Simulation summary

trigonal Cr2WMoN4 (chromium tungsten molybdenum nitride) (space group P3m1, No. 156) ((0001) in-plane biaxial strain of +0.8%) was studied in MS2, where its density of states N(E) averaged over approximately EF ± 0.4 eV equals 0.606 states/eV per atom.
Within PBE+D4, K5AgS3 (space group P-62m) (remark: doubtful: it includes the strain energy of another functional's geometry) is found to have an E_form of -0.81 eV/atom.
Within DFT (PBEsol), wurtzite SiGe (space group P63mc) is found to have a G_VRH of 56.08 GPa, an aggregate Young's modulus Y (VRH) of 137.0 GPa, a ΔE (vs. Pmma phase) of 20.80 meV atom⁻¹, a VRH Poisson's ratio of 0.221 and a Vickers hardness (empirical model) of 8.468 GPa.
tetragonal CoIrSi2 (cobalt iridium silicide) (space group P4/mmm, No. 123) was studied in DFT (r2SCAN) (remark: doubtful: it includes the strain energy of another functional's geometry), where its E_form equals -0.28 eV/atom.
Within DFT (PBE), tetragonal intermetallic YCu4Al8 (space group I4/mmm, No. 139) (+2% biaxial (100) strain at constant perpendicular cell length) is found to have an average nearest-neighbor distance ⟨dNN⟩ of 2.659 angstrom, a shortest Y–neighbor distance in the first coordination shell of 3.064 angstrom and a longest center-to-vertex distance in the Y coordination polyhedron of 3.410 angstrom.
MgZnS2 (space group P3m1) was studied in PET-MAD-S 1.6 (machine-learned potential), where its mean atomic volume equals 21.2 Å³/atom.
Within PET-OMat-S (machine-learned potential), monoclinic GeSi2O6 (space group C2, No. 5) is found to have a mean atomic volume of 13.6 Å³/atom.
orthorhombic intermetallic IrCo3 (space group Cmmm, No. 65) ((001) in-plane biaxial strain of -1.5%) was studied in DFT (PBEsol), where its mean atomic volume equals 11.2 Å³/atom.
rhombohedral ScBi2AlO6 (scandium bismuth aluminum oxide) (space group R3, No. 146) ((0001) in-plane biaxial strain of +3%) was studied in DFT (PBE) (remark: doubtful), where its cell length c equals 13.96 angstrom and its strain component in the direction normal to (0001) equals -0.884 %.
rhombohedral TaSe2 (tantalum selenide) (space group R-3m, No. 166) was studied in DFT (LDA), where its density of states N(E) averaged over approximately EF ± 0.2 eV equals 0.531 states/eV per atom and its average vF equals 5.295 10⁵ m/s.
Within optB88-vdW, an isolated sheet of WMoTe2S2 (under an in-plane biaxial strain of +1.2%) is found to have an E_vac − EF of 4.77 eV.
Within PET-OMat-S (machine-learned potential), SnSi3Ge4 (space group P3m1) (-1% biaxial strain in the (11-20) plane) is found to have an E_strain of 2.113 meV atom⁻¹ and a ⟨σ∥⟩ (tension positive) of -1.416 GPa.
Pb3CdSn2S6 (space group Cmmm) (-1.5% biaxial strain in the (100) plane) was studied in DFT (PBEsol), where its E_strain equals 5.929 meV atom⁻¹ and its ⟨σ∥⟩ (tension positive) equals -2.629 GPa.
CdZnSeTe (space group P3m1) (-0.5% biaxial strain in the (0001) plane) was studied in Stillinger-Weber (force field), where its lowest Γ-point phonon frequency excluding acoustic modes (imaginary reported as negative) equals 69.08 cm⁻¹.
Within AM05, TiNbN2 (space group C2/m) (+1.5% uniaxial strain along [010], other dimensions held) is found to have a density of states N(E) averaged over approximately EF ± 0.2 eV of 0.405 states/eV per atom, an E_strain of 3.604 meV atom⁻¹ and a stress along the uniaxial loading direction (positive for tension) of 7.632 GPa.
Within DFT (LDA), FeMnCdPb (space group P4mm) (at 6 GPa) is found to have a density of states N(E) averaged over approximately EF ± 0.2 eV of 0.947 states/eV per atom, an average vF of 2.658 10⁵ m/s, a spin polarization near EF of -50.83 % and a largest local spin magnetic moment μ_spin of 3.076 μ_B.
Within revTPSS, WMo2 (space group Fmmm) (on the lattice of NbMo2) is found to have a density of states N(E) averaged over approximately EF ± 0.2 eV of 0.547 states/eV per atom and an average vF of 7.298 10⁵ m/s.
Within rVV10, tetragonal Pb2SSe (space group P4/nmm, No. 129) (+2.25% [100]/[001] shear strain) is found to have a lowest Γ-point phonon frequency excluding acoustic modes (imaginary reported as negative) of 12.98 cm⁻¹.
Within r2SCAN+D4, monoclinic Al4AsN3 (space group Cm, No. 8) is found to have an E_form of -1.06 eV/atom.
Cu3Au-type Ag3Au was studied in DFT (r2SCAN), where its mean atomic volume equals 17.3 Å³/atom.
Within DFT (PBE), Sc3Mn2OsSi3 (space group Amm2) is found to have a mean atomic volume of 15.8 Å³/atom.
Ba3ZrTi2O9 (space group P4mm) was studied in DFT (PBEsol), where its effective mass of electrons equals 0.63 m0.
monoclinic Cr3MnTe4 (chromium manganese telluride) (space group P2/m, No. 10) was studied in DFT (r2SCAN) (remark: doubtful: it includes the strain energy of another functional's geometry), where its E_form equals -0.33 eV/atom.
tetragonal Sr2MgWO6 (strontium magnesium tungsten oxide) (space group I4/m, No. 87) was studied in PBEsol0, where its calculated bandgap energy equals 5.05 eV. As measured, it has an optical gap of 3.6 eV (onset of absorption, approximate).
Within HSE06@PBE, Bi2InGaO6 (space group P-6m2) (at 1.5 GPa) is found to have a calculated min. direct gap of 3.143 eV.
orthorhombic Bi2CoAlO6 (bismuth cobalt aluminum oxide) (space group Pmm2, No. 25) ((001) in-plane biaxial strain of -2.4%) was studied in SCAN (remark: not the ground state), where its largest local spin magnetic moment μ_spin equals 2.977 μ_B.
Within DFT (PBEsol), rhombohedral GaB12C2 (space group R-3m, No. 166) (+2.4% [0001] uniaxial strain) is found to have a mean atomic volume of 7.9 Å³/atom.
trigonal LiVS2 (lithium vanadium sulfide) (space group P-3m1, No. 164) was studied in DFT (PBE) (remark: not the ground state), where its mean atomic volume equals 15.9 Å³/atom. Experiment gives it a volume of 15.19 Å³/atom (diffraction).
rutile NbO2 was studied in PBE+U, where its mean atomic volume equals 12.3 Å³/atom. In the lab, NbO2 (I41/a) shows a volume of 11.72 Å³/atom (diffraction).
cubic ScAg3C (scandium silver carbide) (space group Pm-3m, No. 221) was studied in MACE-MPA-0 (machine-learned potential), where its lowest Γ-point phonon frequency excluding acoustic modes (imaginary reported as negative) equals -86.29 cm⁻¹.
alpha-Ga (+2% [010] uniaxial strain) was studied in DFT (LDA), where its density of states N(E) averaged over approximately EF ± 0.2 eV equals 0.202 states/eV per atom, its average vF equals 8.275 10⁵ m/s, its E_strain equals 2.706 meV atom⁻¹ and its stress along the uniaxial loading direction (positive for tension) equals 2.441 GPa.
trigonal TaCrMoC3 (tantalum chromium molybdenum carbide) (space group P3m1, No. 156) ((0001) in-plane biaxial strain of +1%) was studied in DFT (PBE), where its strain component in the direction normal to (0001) equals -0.889 %.